With AM05, we obtain for Hf₃Sb in #223 a cell volume per atom of 20.7 A^3/atom.
With EAM (force field), we obtain for Pd₂PtAu in #123 a cell volume per atom of 15.3 A^3/atom.
Calculations on NiCu2In4 in R-3m (+1% biaxial strain in the (0001) plane) with AM05 yield a cell volume per atom of 19.2 A^3/atom.
Calculations on Cs2LaLuS4 in P-3m1 with r²SCAN+D3(BJ)-ATM yield a cell volume per atom of 29.9 A^3/atom.
With DFT-LDA, we obtain for CdGaSn₂ in #123 a cell volume per atom of 22.4 A^3/atom.
With r²SCAN+D3(BJ)-ATM, we obtain for Rb₂GeF₂Cl₄ in #139 a cell volume per atom of 24.6 A^3/atom.
With PET-OMat-S (machine-learned potential), we obtain for VCo₃Si₄ in #146 a cell volume per atom of 11.7 A^3/atom.
With DFT-LDA, we obtain for Nb₂Fe in #140 a cell volume per atom of 14.8 A^3/atom.
With HSE06 hybrid DFT, we obtain for KZnSO₄F in #15 a cell volume per atom of 13.4 A^3/atom.
With optPBE-vdW, we obtain for BaNi2P2 in I4/mmm (at 3 GPa) a cell volume per atom of 18.1 A^3/atom.
With PET-OMat-S+D3(BJ) (machine-learned potential), we obtain for AsPTe3 in Cm a cell volume per atom of 26.5 A^3/atom.
With r2SCAN meta-GGA, we obtain for PbS in #11 (pressure: 1.5 GPa) a cell volume per atom of 28.6 A^3/atom. In the lab, PbS (Fm-3m) at ambient pressure shows a volume of 25.91 Å³/atom (150 K, diffraction).
Calculations on Ga₄AlAs₅ in #119 with GFN1-xTB (tight binding) yield a cell volume per atom of 23.5 A^3/atom.
Calculations on LaGa4 in I4/mmm with MS-B86bl yield a cell volume per atom of 20.7 A^3/atom.
With SCAN, we obtain for La₃RuSb in #221 a cell volume per atom of 31.6 A^3/atom.
Calculations on defect chalcopyrite HgAl₂Te₄ with DFT (PBEsol) yield a cell volume per atom of 31.7 A^3/atom.